Computed values

[GGA-PBE] CdCoO3 (space group No. 123): net magnetic moment μ = 0.5 μB per atom
[PET-OMat-S (machine-learned potential)] LiIrAu (space group Imma), -1.2% uniaxial strain along [100]: E_strained − E_unstrained = 2.293 meV/atom, σ (uniaxial, tension positive) = -3.525 GPa
[PBE+U] CuLiNiO2 (space group No. 62): maximum site-projected spin moment = 1.260 μB
[GGA-PBEsol] AlGaInSb3 (space group No. 186): theoretical energy band gap = 0.0 eV
[PBE+D3(BJ)] PbZnNCl (space group P3m1): theoretical lowest direct bandgap = 1.788 eV
[GGA-PBE] beta-GaN, +2.25% strain along [111], no Poisson relaxation: E_strained − E_unstrained = 6.429 meV/atom, σ (uniaxial, tension positive) = 7.812 GPa
[r2SCAN+D3(BJ)-ATM] romarchite (OSn), P4/nmm before relaxation: Voigt–Reuss–Hill shear modulus = 28.38 GPa, E_Hill = 69.67 GPa, C11 = 107.5 GPa, C12 = 94.65 GPa, C13 = 13.08 GPa, C33 = 34.90 GPa
[r²SCAN] MoN2W (space group No. 25), (010)-plane biaxial strain: +4.5%, cell clamped out of plane: electronic DOS g(E_F) = 0.611 states/eV per atom, mean carrier speed at the Fermi energy = 4.597 10⁵ m/s
[GFN1-xTB (tight binding)] Sn (space group No. 206): mean atomic volume = 30 Å3/atom [lab value: Sn (I41/amd): volume 27.05 Å³/atom (diffraction)]
[optB86b-vdW] AsMnPV (space group No. 156), pressure: 3 GPa: net magnetic moment μ = 0.4 μB per atom
[GGA-PBEsol] GaIn3P3Sb (space group No. 6), +0.5% strain applied along the [010] axis: mean atomic volume = 26 Å3/atom
[GGA-PBEsol] GaGe2V (space group No. 160): mean density of states in a window of roughly ±0.2 eV centred on E_F = 0.716 states/eV per atom, mean carrier speed at the Fermi energy = 4.209 10⁵ m/s
[r²SCAN] M-O4TaY (remark: doubtful: it includes the strain energy of another functional's geometry): relative energy vs. the C2/m polymorph = -93.81 meV/atom
[GGA-PBE] HfNbO8Ti2 (space group No. 47), (100)-plane biaxial strain: +2%, cell clamped out of plane (remark: doubtful): mean density of states in a window of roughly ±0.4 eV centred on E_F = 0.324 states/eV per atom, DOS spin polarization near E_F = 23.49 %
[PBE+D3(BJ)] Bi7Br3 (space group No. 12): formation energy per atom = -0.2 eV/atom
[PBE+U] O13Rb2V6 (space group No. 12): maximum site-projected spin moment = 1.240 μB
[r2SCAN+rVV10] BaO (space group No. 129) (remark: doubtful: two programs disagree under rev-vdW-DF2): mean atomic volume = 20 Å3/atom
[PET-OMat-S+D3(BJ) (machine-learned potential)] wurtzite TeZn (space group No. 186) (remark: without LO-TO splitting): ω_max(Γ) = 185 cm⁻¹ [lab value: TeZn (zinc blende, F-43m): highest zone-centre phonon 177 cm⁻¹ (single crystal, 300 K, off-resonance Raman)]
[PBE0@PBE] As2Ga3P (space group No. 44): theoretical lowest direct bandgap = 2.366 eV
[revPBE] LaCuAsCl (space group R3m): mean atomic volume = 36 Å3/atom
[r²SCAN] PbSi5Sn2 (space group No. 111) (remark: doubtful: differences from other cells or methods may come from unequal k-meshes, smearings or other settings): Voigt–Reuss–Hill shear modulus = 43.77 GPa, E_Hill = 107.6 GPa, C11 = 108.9 GPa, C12 = 44.26 GPa, C13 = 45.53 GPa, C33 = 108.7 GPa
[PET-OMat-S (machine-learned potential)] MoSi8Ta2V (space group No. 123): formation energy per atom = -0.4 eV/atom
[GGA-PBE] Ba2O6PbZr (space group No. 123): unit-cell edge length a = 4.294 Å, length of lattice vector c = 8.551 Å, mass per unit volume = 7.046 g cm⁻³, average distance from each atom to its closest neighbor = 2.301 Å
[GGA-PBE] D022 Ni3V (space group No. 139), pressure: 8 GPa: unit-cell edge length a = 3.488 Å, length of lattice vector c = 7.133 Å, mass per unit volume = 8.688 g cm⁻³, average distance from each atom to its closest neighbor = 2.466 Å, smallest first-neighbour distance of nickel = 2.466 Å, maximum distance from Ni to its first-shell neighbors = 2.494 Å [lab value: Ni3V (I4/mmm) at ambient pressure: a = 3.54, c = 7.22 Å (diffraction)]